Computed values

orthorhombic WTa3S8 (Cmmm, orthorhombic); PET-OMAD-S (machine-learned potential); Voigt–Reuss–Hill shear modulus 37.73 GPa; isotropic Young's modulus in the Voigt–Reuss–Hill (VRH) scheme 102.8 GPa; VRH Poisson's ratio 0.363; longitudinal acoustic velocity (polycrystalline average) 4.963 km s⁻¹; polycrystalline transverse sound velocity 2.303 km s⁻¹; Debye temperature from elastic constants 288.8 K
rhombohedral V3S2 (R32, rhombohedral); PET-OMat-S (machine-learned potential); Voigt–Reuss–Hill shear modulus 48.84 GPa; isotropic Young's modulus in the Voigt–Reuss–Hill (VRH) scheme 130.9 GPa; C11 170.4 GPa; C12 96.07 GPa; C13 120.0 GPa; C33 253.0 GPa
tetragonal AlIn2Lu (P4/mmm, tetragonal), on the lattice of LuIn2Ga; PET-MAD-S 1.6 (machine-learned potential); Voigt–Reuss–Hill shear modulus 35.70 GPa; isotropic Young's modulus in the Voigt–Reuss–Hill (VRH) scheme 90.16 GPa; C11 108.3 GPa; C12 47.55 GPa; C13 39.60 GPa; C33 100.6 GPa
cubic Ta2LiCsO6 (Fm-3m, cubic); MACE-MPA-0 (machine-learned potential); Voigt–Reuss–Hill shear modulus 109.7 GPa; isotropic Young's modulus in the Voigt–Reuss–Hill (VRH) scheme 272.9 GPa; VRH Poisson's ratio 0.244; longitudinal acoustic velocity (polycrystalline average) 6.607 km s⁻¹; polycrystalline transverse sound velocity 3.844 km s⁻¹; Debye temperature from elastic constants 534.9 K
Mn3Rh3Sn2 (P4mm); PET-OMat-S (machine-learned potential); Voigt–Reuss–Hill shear modulus 51.94 GPa; isotropic Young's modulus in the Voigt–Reuss–Hill (VRH) scheme 132.1 GPa; C11 139.0 GPa; C12 54.12 GPa; C13 87.84 GPa; C33 141.6 GPa
trigonal SnSi2 (P3m1, trigonal); r2SCAN; Voigt–Reuss–Hill shear modulus 48.41 GPa; isotropic Young's modulus in the Voigt–Reuss–Hill (VRH) scheme 118.6 GPa; C11 140.6 GPa; C12 38.72 GPa; C13 32.73 GPa
trigonal magnesium silicon nitride (P3m1, trigonal); PBE+D3(BJ); Voigt–Reuss–Hill shear modulus 84.18 GPa; isotropic Young's modulus in the Voigt–Reuss–Hill (VRH) scheme 213.8 GPa; C11 294.7 GPa; C12 104.9 GPa; C13 66.46 GPa [observed: MgSiN2 (Pna21): shear modulus 113 GPa (powder), Young's modulus 281 GPa (ceramic)]
tetragonal PbZnNa2O4 (I-4m2, tetragonal), at 3 GPa; MACE-MPA-0 (machine-learned potential); Voigt–Reuss–Hill shear modulus 52.24 GPa; isotropic Young's modulus in the Voigt–Reuss–Hill (VRH) scheme 132.4 GPa; C11 187.7 GPa; C12 43.05 GPa; C13 60.40 GPa; C33 151.6 GPa